DFT-LDA predicts that rock-salt hafnium nitride has an E_form of -2.21 eV/atom. Measurements on it find a formation enthalpy of -373.6 kJ/mol (298.15 K). MS2 predicts that SnPbGe2Se4 [Pm, No. 6] has a calculated minimum direct energy gap of 0.698 eV. SCAN gives M'-type lutetium tantalate a calculated minimum direct energy gap of 4.817 eV. DFT (PBE) gives InScO3 [Pm-3m, No. 221] a V/N of 13.4 Å³ per atom. DFT (PBE) predicts that V6PN2 [P-31m, No. 162] has a DOS near EF (about ±0.2 eV) of 0.718 states/eV per atom. DFT-LDA predicts that PbSi11 [P3m1, No. 156] (remark: doubtful) has a DOS near EF (about ±0.4 eV) of 0.086 states/eV per atom. MACE-MPA-0 (machine-learned potential) gives RuCoCu4Al6 [P2/m, No. 10] (under an applied pressure of 1.5 GPa) a V/N of 13.6 Å³ per atom. DFT-LDA predicts that beta-tin selenide ((010) biaxial strain, ε = +2%) has a V/N of 25.6 Å³ per atom. Experimentally, unstrained SnSe (Fm-3m) has a volume of 27.27 Å³/atom (diffraction). optB88-vdW gives SnSi3CGe3 [Pm, No. 6] ((001) biaxial strain, ε = +2%) a DOS near EF (about ±0.2 eV) of 0.135 states/eV per atom. DFT (PBEsol) gives trichromium silicide [Fm-3m, No. 225] ((110) biaxial strain, ε = +1%) a net magnetic moment μ of 0.28 Bohr magnetons per atom. DFT (PBEsol) predicts that Sn2CGe [R3m, No. 160] has a DOS near EF (about ±0.2 eV) of 0.194 states/eV per atom and a mean Fermi speed of 4.361 10⁵ m/s. DFT-LDA gives ScPb2TaO6 [Amm2, No. 38] (uniaxial strain ∥ [001]: +0.5%) a calculated minimum direct energy gap of 2.809 eV.